Computed values

* PbFI, freestanding sheet: DFT (LDA) calculated Eg 2.17 eV
* CsBiH [C2/m]: DFT (r2SCAN) calculated Eg 0.28 eV
* BaPtCdGa₂ [I4̄m2]: DFT (LDA) electronic DOS in a window of about ±0.2 eV centered on the Fermi energy 0.655 states/eV per atom
* Zn₂In₂S₂Se₃ [P3̄m1]: DFT (LDA) (remark: doubtful: the gap is so narrow that the bands may be inverted) conduction-band effective mass 0.09 mₑ
* MgPb₃Se₂Te₂ [Cmm2]: DFT-PBEsol cell volume per atom 30.3 Å³ per atom
* C6H4S4 [P-1], at 3 GPa: HSE06+D3 calculated minimum vertical band gap 2.410 eV, hole effective mass (harmonic mean over directions) 1.793 mₑ
* Sb2O3 [P21/m], at 4 GPa: HSE06+D3(BJ) calculated minimum vertical band gap 3.467 eV; vs experiment: Sb2O3 (orthorhombic, Pccn) at ambient pressure: optical gap 3.3 eV
* C₅H₅Cl₃Ti [P2₁/m], pressure: 1.5 GPa: HSE06+D3 (remark: doubtful) conduction-band effective mass 3.77 mₑ
* TiNbMoCu [Pmmm], +1.5% (001) biaxial strain: SevenNet-l3i5 (machine-learned potential) cell volume per atom 15.9 Å³ per atom
* Y₂C₃N₆ [C2/m]: hybrid DFT (HSE06) (remark: doubtful) hole effective mass (harmonic mean over directions) 1.538 mₑ
* Sc₃Cu₂Hg [P4/mmm]: DFT (r2SCAN) lattice parameter a 3.287 Å, c lattice constant 10.23 Å, D_calc 6.950 g/cm³, ⟨dNN⟩ 2.847 Å
* tetragonal strontium hafnium oxide, +1.5% [110] uniaxial strain, lateral dimensions fixed: DFT-PBEsol conduction-band effective mass 0.62 mₑ
* monoclinic yttrium sesquioxide, +1.5% (010) biaxial strain: PET-MAD-S 1.6+D3(BJ) (machine-learned potential) cell volume per atom 13.9 Å³ per atom; vs experiment: unstrained Y2O3 (Ia-3): volume 14.81 Å³/atom (diffraction)
* lutetium orthotantalate [Cmc2₁], under uniaxial strain of +1% in the [001] direction: DFT (r2SCAN) conduction-band effective mass 1.61 mₑ
* ordered Ti₁.₅Zr₀.₅BiP [P6̄m2], pressure: 10 GPa: r²SCAN+SOC electronic DOS in a window of about ±0.4 eV centered on the Fermi energy 0.449 states/eV per atom
* C₄H₁₂Br₂CuN₂₀ [P4nc]: r²SCAN+D3(BJ) (remark: doubtful: two programs disagree under rVV10) calculated Eg 1.21 eV
* Pd4Mg3Al [P4/mmm], P4/mmm order with 33% unlike pairs: WC (remark: doubtful: it includes the strain energy of another functional's geometry) ΔE relative to the Im3̄m configuration -7.267 meV atom⁻¹
* LaYPt4Ni6 [Immm], spins alternating (010) planes: DFT-PBEsol (remark: doubtful) net spin moment 0.10 μB per atom
* LiLuPtGe [F4̄3m]: DFT (r2SCAN) cell volume per atom 16.5 Å³ per atom
* Cd2Pb4I11Br [Pm]: r²SCAN+rVV10 bulk elastic modulus 16 GPa
* ordered Ba₀.₅Sr₀.₅LiP [P3̄m1]: MS-PBEl hole effective mass (harmonic mean over directions) 0.356 mₑ
* ordered GaP₀.₆As₀.₄ [C2]: DFT (r2SCAN) lattice parameter a 12.37 Å, unit-cell parameter b 5.536 Å, c lattice constant 8.750 Å, D_calc 4.632 g/cm³, ⟨dNN⟩ 2.379 Å, angle between the a and c axes of the conventional cell 135.0 deg
* La₂Pd₂Cu [C2/m]: hybrid DFT (HSE06) calculated Eg 0.00 eV
* K2CaZrSe4 [P2/m]: PET-MAD-S 1.6 (machine-learned potential) bulk elastic modulus 39 GPa
* Nb₅Cd₂ [I4/mmm]: PET-OMat-S (machine-learned potential) elastic constant C44 23.27 GPa, VRH Poisson's ratio 0.377, polycrystalline longitudinal sound velocity 4.123 km/s, transverse elastic wave velocity in the polycrystal 1.833 km/s, elastic Debye temperature θD 229.1 K
* Rb2NaFeBr6 [Immm], spins 120° spiral: LDA+U largest local magnetic moment (spin contribution) 3.978 μB, ΔE vs. the FM-start solution -20.84 meV per Fe atom
* V₂Ta₄C₃N₃ [P3m1], same cell size and shape as V₂W₄C₃N₃: r²SCAN+rVV10 electronic DOS in a window of about ±0.4 eV centered on the Fermi energy 0.526 states/eV per atom
* Fr2AgCl6 [Fm-3m], at 3 GPa: MGGAC electronic DOS in a window of about ±0.2 eV centered on the Fermi energy 0.426 states/eV per atom
* MgSnH₆ [P312]: PET-MAD-S 1.6 (machine-learned potential) (remark: without LO-TO splitting) highest optical phonon frequency at Γ 1750 cm-1
* ThBi [R3̄m], under uniaxial strain of +2% in the [0001] direction: hybrid DFT (HSE06) electronic DOS in a window of about ±0.2 eV centered on the Fermi energy 0.732 states/eV per atom, mean carrier speed at the Fermi energy 7.703 10⁵ m/s
* ordered SnHgSe₀.₅Te₁.₅ [P3m1]: r²SCAN+rVV10 enthalpy of formation -0.03 eV/atom
* Nb₃Mn₅Co₃Al [P3m1]: hybrid DFT (HSE06) electronic DOS in a window of about ±0.4 eV centered on the Fermi energy 0.684 states/eV per atom